Relaxed structures from a DFT study of P on O's site in Sc2O3 (Ia-3)

They can include metastable forms and reference structures, such as a clean host or a free molecule. Learned potentials proposed many of the starting structures, and made any amorphous part.

A periodic cell (O95PSc64, charge +7), relaxed in r2SCAN:
160
Lattice="-9.8336 -9.8336 0 -9.8336 0 -9.8336 0 -9.8336 -9.8336" pbc="T T T"
O -11.239 -11.13 -18.749
O -13.846 -13.358 -18.399
O -16.006 -15.699 -18.303
Sc -12.055 -9.902 -17.285
Sc -12.676 -14.733 -17.246
Sc -10.02 -7.399 -16.995
Sc -14.776 -12.258 -16.907
O -15.511 -18.472 -16.295
O -16.001 -13.818 -16.061
O -10.85 -11.288 -16.063
O -13.518 -10.779 -16.147
O -14.017 -16.105 -16.017
O -8.603 -8.741 -15.897
O -11.319 -8.632 -15.817
O -13.308 -13.42 -15.746
O -17.897 -16.261 -15.322
Sc -15.464 -17.038 -15.002
Sc -12.261 -16.8 -14.76
Sc -10.071 -10.009 -14.819
Sc -9.846 -14.73 -14.75
Sc -17.215 -12.593 -14.726
Sc -12.34 -11.955 -14.734
P -8.318 -7.801 -14.686
Sc -14.623 -14.365 -14.565
O -14.03 -18.091 -13.951
O -11.216 -13.429 -13.781
O -8.504 -11.011 -13.838
O -13.382 -8.61 -13.822
O -7.184 -8.38 -13.846
O -9.598 -7.756 -13.815
O -15.873 -15.779 -13.564
O -10.751 -16.148 -13.465
O -13.301 -15.542 -13.378
O -8.548 -13.777 -13.355
O -15.763 -13.185 -13.383
O -13.817 -11.271 -13.444
O -11.149 -10.768 -13.352
O -18.4 -13.838 -13.34
Sc -9.835 -12.302 -12.63
Sc -14.486 -16.79 -12.325
Sc -12.666 -9.857 -12.279
Sc -16.884 -14.651 -12.18
Sc -11.834 -14.699 -12.234
Sc -7.737 -9.943 -12.244
Sc -2.812 -9.887 -12.224
Sc -12.075 -4.792 -12.221
Sc -4.943 -12.274 -11.985
Sc -9.816 -17.215 -11.942
Sc -14.735 -12.265 -11.857
Sc -9.809 -7.394 -11.752
O -6.175 -10.68 -11.363
O -11.133 -18.73 -11.253
O -8.53 -15.685 -11.19
O -13.452 -13.863 -11.182
O -16.032 -10.766 -11.197
O -11.093 -8.917 -11.225
O -3.934 -8.418 -11.161
O -8.569 -5.849 -11.207
O -10.708 -13.333 -11.065
O -18.727 -11.238 -11.1
O -8.851 -11.221 -11.131
O -13.797 -8.456 -11.13
O -10.827 -3.495 -11.103
O -11.247 -6.208 -10.968
O -5.893 -6.237 -10.978
O -8.423 -8.55 -10.886
O -6.309 -13.425 -10.805
O -3.541 -11.098 -10.787
O -11.194 -16.035 -10.738
O -16.131 -13.425 -10.692
O -13.322 -11.144 -10.748
Sc -7.371 -16.872 -9.863
Sc -4.944 -14.727 -9.864
Sc -14.725 -9.869 -9.858
Sc -12.274 -7.756 -9.87
Sc -9.801 -14.76 -9.804
Sc -12.265 -12.665 -9.808
Sc -7.358 -11.951 -9.823
Sc -17.227 -11.929 -9.819
Sc -9.839 -9.875 -9.798
Sc -4.941 -9.791 -9.838
Sc -2.459 -7.701 -9.837
Sc -7.393 -6.996 -9.768
Sc -9.858 -4.877 -9.825
Sc -12.32 -2.777 -9.808
Sc -4.929 -4.864 -9.717
O -16.12 -8.564 -8.972
O -13.309 -6.201 -8.951
O -8.366 -13.467 -8.868
O -11.191 -11.151 -8.879
O -6.351 -8.538 -8.915
O -3.517 -6.197 -8.867
O -8.484 -3.615 -8.907
O -5.856 -11.202 -8.6
O -0.977 -8.446 -8.591
O -13.761 -13.358 -8.494
O -15.697 -11.241 -8.523
O -13.395 -8.931 -8.5
O -3.669 -8.89 -8.481
O -10.748 -8.456 -8.548
O -8.954 -6.296 -8.543
O -8.847 -16.137 -8.399
O -11.074 -13.853 -8.381
O -8.543 -10.792 -8.449
O -6.238 -5.859 -8.38
O -11.159 -3.99 -8.443
O -8.588 -0.878 -8.374
Sc -14.678 -7.424 -7.966
Sc -9.818 -12.291 -7.715
Sc -4.959 -7.385 -7.73
Sc -9.852 -2.48 -7.744
Sc -7.6 -14.7 -7.45
Sc -16.811 -9.899 -7.455
Sc -11.908 -9.849 -7.383
Sc -7.06 -9.809 -7.369
Sc -7.761 -4.914 -7.356
Sc -2.778 -4.912 -7.356
Sc -9.855 -7.369 -7.012
Sc -4.925 -2.538 -7.032
O -13.423 -10.856 -6.348
O -8.59 -8.884 -6.305
O -11.211 -5.865 -6.292
O -6.218 -3.99 -6.288
O -8.862 -13.463 -6.211
O -10.738 -11.264 -6.183
O -5.875 -8.445 -6.199
O -3.988 -6.325 -6.233
O -8.909 -3.5 -6.204
O -1.21 -5.938 -6.132
O -6.359 -11.129 -5.897
O -6.331 -1.305 -5.856
O -11.325 -8.569 -5.779
O -8.48 -6.191 -5.849
O -3.51 -3.665 -5.832
Sc -14.678 -10.029 -5.08
Sc -2.639 -7.168 -5.06
Sc -9.773 -14.618 -4.943
Sc -12.245 -11.989 -4.929
Sc -4.98 -9.867 -4.903
Sc -9.833 -9.826 -4.881
Sc -7.388 -7.706 -4.909
Sc -4.922 -4.92 -4.912
Sc -7.399 -2.813 -4.923
O -8.466 -11.127 -3.952
O -6.268 -6.198 -3.973
O -1.363 -3.749 -3.977
O -3.954 -1.34 -3.66
O -8.889 -8.448 -3.618
O -3.453 -5.945 -3.573
O -5.841 -3.513 -3.647
O -11.149 -10.822 -3.501
O -6.212 -8.886 -3.509
Sc -9.832 -12.277 -2.763
Sc -4.913 -7.397 -2.806
Sc -7.029 -4.918 -2.469
Sc -7.713 -9.825 -2.446
O -3.681 -3.929 -1.413
O -5.843 -6.306 -1.298
O -8.456 -8.548 -0.922
Sc -9.846 -9.848 -0.038

A periodic cell (O47PSc32, charge +7), relaxed in r2SCAN with forces of up to 0.30 eV/Å left:
80
Lattice="0 0 -9.8336 0 9.8336 0 9.8336 0 0" pbc="T T T"
Sc 7.403 2.089 -9.751
Sc 4.972 4.976 -9.752
Sc 9.763 4.966 -9.78
Sc 2.483 7.726 -9.764
Sc 9.735 9.69 -9.779
Sc 4.96 9.782 -9.796
Sc 2.414 2.768 -9.508
O 1.373 6.199 -8.953
O 3.443 1.218 -8.872
O 6.309 3.609 -8.896
O 8.424 8.502 -8.913
O 8.956 1.343 -8.558
O 0.86 3.536 -8.565
O 3.62 3.938 -8.475
O 8.538 5.826 -8.452
O 5.85 6.287 -8.546
O 3.972 8.442 -8.523
O 6.206 0.93 -8.433
O 1.267 8.892 -8.409
Sc 4.965 2.442 -7.733
Sc 9.822 7.332 -7.74
Sc 7.034 4.893 -7.382
Sc 2.106 4.986 -7.402
Sc 7.706 9.803 -7.41
Sc 2.788 9.765 -7.345
Sc 4.908 7.362 -7.054
Sc 9.784 2.46 -7.015
O 8.529 3.96 -6.304
O 3.627 5.849 -6.316
O 8.851 8.374 -6.252
O 6.212 8.856 -6.343
O 4.041 1.365 -6.196
O 5.797 3.533 -6.195
O 0.936 6.311 -6.229
O 1.295 0.982 -6.15
O 1.414 3.669 -5.955
O 8.409 1.252 -5.89
O 6.311 6.197 -5.88
O 3.551 8.552 -5.818
Sc 2.56 2.221 -5.242
Sc 9.722 9.68 -5.087
Sc 7.357 2.779 -4.994
Sc 9.815 4.94 -4.952
Sc 5.006 5.036 -4.981
Sc 2.434 7.052 -4.995
Sc 5.044 9.745 -5.029
Sc 7.363 7.682 -4.929
O 1.374 8.652 -4.053
O 6.298 1.228 -3.97
O 8.411 6.188 -3.982
O 8.915 3.427 -3.686
O 2.666 3.595 -3.597
O 3.918 6.265 -3.634
O 5.849 8.404 -3.643
O 8.539 8.926 -3.582
O 6.154 3.976 -3.544
O 1.187 6.028 -3.536
O 3.346 1.432 -3.284
Sc 9.74 7.44 -2.796
Sc 5.273 2.386 -2.734
Sc 7.704 4.962 -2.486
Sc 2.285 9.493 -2.515
P 2.561 2.644 -2.351
Sc 2.604 5.355 -2.408
Sc 7.057 9.746 -2.442
Sc 9.538 2.511 -2.078
Sc 4.999 7.32 -2.114
O 1.596 1.495 -1.766
O 1.462 3.741 -1.539
O 8.611 0.893 -1.382
O 3.733 3.048 -1.395
O 6.201 5.781 -1.385
O 3.727 8.83 -1.405
O 8.897 6.315 -1.3
O 1.014 8.492 -1.293
O 5.968 1.356 -1.244
O 8.422 3.65 -0.948
O 3.558 6.185 -0.866
O 6.331 8.502 -0.946
Sc 7.363 6.99 -0.007

A periodic cell (O47PSc32, charge +7), relaxed in HSE06:
80
Lattice="0 0 -9.8336 0 9.8336 0 9.8336 0 0" pbc="T T T"
Sc 4.918 0.042 -9.781
Sc 4.988 4.968 -9.811
Sc 7.376 7.058 -9.797
Sc 7.303 2.221 -9.741
Sc 2.62 2.98 -9.709
Sc 0.013 4.939 -9.743
Sc 2.643 7.637 -9.655
Sc 9.774 9.811 -9.378
O 3.395 1.28 -8.992
O 6.34 3.67 -8.864
O 1.408 6.211 -8.876
O 8.431 8.587 -8.794
O 8.854 1.456 -8.509
O 0.986 3.526 -8.523
O 5.896 6.34 -8.525
O 4.018 8.474 -8.491
O 6.173 0.994 -8.423
O 3.687 4.027 -8.408
O 8.564 5.874 -8.435
O 1.321 8.849 -8.399
Sc 4.968 2.534 -7.7
Sc 0 7.288 -7.671
Sc 2.857 0.009 -7.35
Sc 7.05 4.941 -7.36
Sc 7.62 0.049 -7.297
Sc 2.139 4.94 -7.347
Sc 0.019 2.527 -6.99
Sc 4.931 7.355 -7.014
O 4.036 1.407 -6.278
O 8.557 3.971 -6.312
O 3.656 5.864 -6.3
O 6.195 8.883 -6.3
O 1.363 0.981 -6.226
O 5.875 3.547 -6.195
O 0.968 6.31 -6.199
O 8.853 8.408 -6.157
O 8.504 1.255 -5.811
O 1.41 3.646 -5.843
O 6.325 6.213 -5.85
O 3.526 8.575 -5.793
Sc 0.079 9.737 -5.195
Sc 2.679 2.256 -5.087
Sc 4.974 0.029 -4.997
Sc 0.006 4.934 -5
Sc 2.524 6.964 -4.954
Sc 7.288 7.657 -4.974
Sc 7.363 2.82 -4.937
Sc 4.953 4.942 -4.905
O 6.285 1.315 -3.965
O 3.59 3.66 -3.967
O 1.34 8.442 -3.982
O 8.475 6.304 -3.949
O 8.9 3.61 -3.677
O 3.6 1.028 -3.619
O 3.992 6.334 -3.595
O 5.886 8.471 -3.619
O 6.245 4.01 -3.527
O 1.323 5.736 -3.523
O 8.689 9.12 -3.26
O 0.695 1.043 -3.126
Sc 4.964 2.556 -2.795
Sc 0.08 7.09 -2.846
Sc 2.506 9.541 -2.791
Sc 7.665 4.998 -2.464
Sc 6.753 0.023 -2.444
Sc 2.892 4.913 -2.443
P 9.615 0.078 -2.347
Sc 9.765 2.871 -2.166
Sc 4.957 7.322 -2.079
O 0.662 9.013 -1.467
O 8.758 0.936 -1.413
O 6.26 5.908 -1.356
O 5.909 1.423 -1.261
O 4.054 3.573 -1.263
O 1.37 3.87 -1.343
O 8.995 6.346 -1.253
O 3.561 8.826 -1.344
O 8.428 3.658 -0.967
O 3.57 6.207 -0.901
O 6.275 8.582 -0.914

A periodic cell (O47PSc32, charge +6, net moment 1 μB), relaxed in HSE06:
80
Lattice="0 0 -9.8336 0 9.8336 0 9.8336 0 0" pbc="T T T"
Sc 4.92 0.047 -9.769
Sc 2.572 2.915 -9.751
Sc 4.983 4.948 -9.81
Sc 7.394 7.068 -9.805
Sc 7.309 2.206 -9.749
Sc 0.028 4.95 -9.742
Sc 2.661 7.633 -9.645
Sc 0.018 0.053 -9.431
O 3.484 1.303 -8.916
O 6.345 3.661 -8.866
O 1.421 6.223 -8.867
O 8.479 8.611 -8.829
O 8.857 1.466 -8.516
O 0.986 3.538 -8.518
O 5.901 6.333 -8.528
O 4.039 8.47 -8.49
O 6.196 0.984 -8.424
O 3.674 4.012 -8.426
O 8.569 5.891 -8.428
O 1.35 8.868 -8.425
Sc 4.962 2.525 -7.71
Sc 0.014 7.315 -7.687
Sc 2.876 0.017 -7.355
Sc 2.153 4.94 -7.351
Sc 7.06 4.939 -7.357
Sc 7.653 0.035 -7.32
Sc 0.023 2.53 -6.995
Sc 4.947 7.354 -7.009
O 4.052 1.407 -6.255
O 8.566 3.971 -6.297
O 3.668 5.866 -6.293
O 6.21 8.887 -6.291
O 1.373 0.985 -6.243
O 5.892 3.545 -6.192
O 0.978 6.321 -6.195
O 8.868 8.406 -6.162
O 8.515 1.253 -5.823
O 1.422 3.645 -5.847
O 6.343 6.218 -5.845
O 3.537 8.568 -5.83
Sc 0.105 9.739 -5.195
Sc 2.685 2.252 -5.089
Sc 4.951 0.008 -4.98
Sc 0.024 4.925 -4.983
Sc 7.308 7.669 -4.96
Sc 7.387 2.809 -4.916
Sc 4.969 4.941 -4.906
Sc 2.529 6.996 -4.933
O 6.263 1.31 -3.967
O 3.594 3.663 -3.975
O 8.487 6.282 -3.952
O 1.375 8.485 -3.945
O 3.57 1.024 -3.61
O 8.947 3.585 -3.636
O 4.01 6.319 -3.599
O 5.866 8.458 -3.622
O 6.258 3.997 -3.519
O 1.342 5.762 -3.539
O 8.606 9.058 -3.306
O 0.527 1.013 -3.233
Sc 4.947 2.552 -2.798
Sc 0.088 7.099 -2.847
Sc 2.41 9.686 -2.632
Sc 7.692 4.969 -2.451
Sc 6.713 0.023 -2.44
P 9.505 0.049 -2.391
Sc 2.895 4.925 -2.441
Sc 0.005 2.827 -2.093
Sc 4.946 7.319 -2.08
O 8.622 0.89 -1.468
O 0.529 8.956 -1.515
O 6.265 5.899 -1.359
O 5.873 1.425 -1.258
O 4.034 3.567 -1.271
O 1.361 3.994 -1.332
O 8.991 6.331 -1.262
O 3.547 8.83 -1.326
O 8.456 3.638 -0.942
O 3.584 6.206 -0.898
O 6.257 8.575 -0.91

A periodic cell (O47PSc32, charge +7), relaxed in DD-RSH-CAM:
80
Lattice="0 0 -9.8336 0 9.8336 0 9.8336 0 0" pbc="T T T"
Sc 4.919 0.042 -9.78
Sc 4.992 4.968 -9.811
Sc 7.373 7.055 -9.795
Sc 7.303 2.224 -9.738
Sc 2.626 2.989 -9.705
Sc 0.014 4.942 -9.74
Sc 2.653 7.628 -9.647
Sc 9.764 9.795 -9.38
O 3.409 1.29 -8.987
O 6.337 3.668 -8.861
O 1.406 6.215 -8.87
O 8.429 8.576 -8.784
O 8.856 1.444 -8.511
O 0.992 3.534 -8.521
O 5.898 6.335 -8.524
O 4.019 8.481 -8.489
O 6.179 0.997 -8.429
O 3.69 4.028 -8.408
O 8.563 5.876 -8.439
O 1.321 8.848 -8.409
Sc 4.973 2.534 -7.698
Sc 0 7.285 -7.665
Sc 2.857 0.01 -7.353
Sc 7.052 4.939 -7.36
Sc 7.618 0.047 -7.296
Sc 2.143 4.942 -7.344
Sc 0.019 2.529 -6.995
Sc 4.931 7.354 -7.016
O 4.038 1.401 -6.284
O 8.558 3.969 -6.307
O 3.654 5.869 -6.294
O 6.197 8.879 -6.296
O 1.366 0.981 -6.22
O 5.88 3.55 -6.196
O 0.97 6.304 -6.198
O 8.854 8.415 -6.153
O 6.318 6.212 -5.857
O 8.509 1.26 -5.817
O 1.409 3.642 -5.847
O 3.529 8.571 -5.801
Sc 0.076 9.744 -5.191
Sc 2.688 2.259 -5.096
Sc 4.97 0.026 -4.999
Sc 0.011 4.929 -4.998
Sc 2.525 6.966 -4.954
Sc 7.284 7.65 -4.983
Sc 7.364 2.821 -4.937
Sc 4.954 4.941 -4.907
O 6.276 1.316 -3.964
O 3.598 3.654 -3.967
O 8.475 6.309 -3.95
O 1.339 8.446 -3.975
O 8.898 3.618 -3.671
O 3.591 1.022 -3.629
O 3.989 6.326 -3.593
O 5.892 8.471 -3.621
O 6.248 4.007 -3.531
O 1.324 5.744 -3.525
O 8.692 9.134 -3.25
O 0.679 1.038 -3.114
Sc 0.074 7.092 -2.852
Sc 4.964 2.556 -2.796
Sc 2.497 9.548 -2.784
Sc 7.662 4.999 -2.465
Sc 6.746 0.021 -2.448
Sc 2.893 4.912 -2.447
P 9.605 0.085 -2.342
Sc 9.763 2.875 -2.165
Sc 4.957 7.32 -2.081
O 0.646 9.027 -1.474
O 8.761 0.936 -1.413
O 6.263 5.911 -1.353
O 5.915 1.419 -1.264
O 4.051 3.579 -1.266
O 1.371 3.864 -1.34
O 8.995 6.338 -1.26
O 3.552 8.821 -1.344
O 8.432 3.655 -0.967
O 3.578 6.207 -0.902
O 6.268 8.58 -0.92

A periodic cell (O47PSc32, charge +6, net moment 1 μB), relaxed in DD-RSH-CAM:
80
Lattice="0 0 -9.8336 0 9.8336 0 9.8336 0 0" pbc="T T T"
Sc 4.921 0.045 -9.766
Sc 4.985 4.951 -9.808
Sc 7.387 7.062 -9.798
Sc 7.308 2.21 -9.746
Sc 2.58 2.927 -9.745
Sc 0.028 4.952 -9.741
Sc 2.67 7.628 -9.638
Sc 0.009 0.038 -9.432
O 3.496 1.312 -8.912
O 6.341 3.66 -8.863
O 1.416 6.227 -8.863
O 8.477 8.601 -8.822
O 8.859 1.458 -8.517
O 0.991 3.548 -8.514
O 5.903 6.328 -8.523
O 4.039 8.475 -8.486
O 6.203 0.987 -8.432
O 3.676 4.013 -8.427
O 8.567 5.891 -8.432
O 1.351 8.867 -8.43
Sc 4.965 2.523 -7.711
Sc 0.011 7.311 -7.681
Sc 2.878 0.017 -7.357
Sc 7.059 4.936 -7.356
Sc 7.651 0.036 -7.319
Sc 2.155 4.941 -7.349
Sc 0.022 2.533 -7
Sc 4.947 7.354 -7.008
O 4.052 1.403 -6.259
O 8.565 3.971 -6.291
O 3.666 5.87 -6.287
O 6.214 8.885 -6.287
O 1.377 0.986 -6.238
O 5.895 3.549 -6.193
O 0.98 6.315 -6.196
O 8.869 8.414 -6.16
O 6.336 6.217 -5.85
O 8.519 1.258 -5.827
O 1.418 3.642 -5.849
O 3.541 8.565 -5.832
Sc 0.102 9.746 -5.192
Sc 2.692 2.255 -5.095
Sc 4.95 0.009 -4.982
Sc 0.026 4.925 -4.982
Sc 7.305 7.664 -4.967
Sc 7.384 2.812 -4.92
Sc 4.969 4.94 -4.907
Sc 2.531 6.992 -4.935
O 6.258 1.313 -3.963
O 3.602 3.657 -3.973
O 8.488 6.289 -3.95
O 1.372 8.483 -3.943
O 3.562 1.021 -3.619
O 8.945 3.591 -3.633
O 4.008 6.314 -3.595
O 5.872 8.461 -3.623
O 6.263 3.994 -3.523
O 1.345 5.769 -3.539
O 8.607 9.067 -3.303
O 0.514 1.002 -3.221
Sc 0.084 7.101 -2.851
Sc 4.949 2.554 -2.798
Sc 2.406 9.682 -2.634
Sc 7.694 4.97 -2.451
Sc 6.707 0.021 -2.442
P 9.492 0.052 -2.39
Sc 2.897 4.925 -2.443
Sc 0.005 2.831 -2.094
Sc 4.949 7.317 -2.081
O 8.621 0.884 -1.472
O 0.513 8.967 -1.528
O 6.271 5.901 -1.355
O 5.876 1.42 -1.259
O 4.033 3.574 -1.273
O 1.364 3.994 -1.327
O 8.99 6.327 -1.265
O 3.539 8.821 -1.326
O 8.461 3.632 -0.945
O 3.591 6.209 -0.9
O 6.254 8.572 -0.916
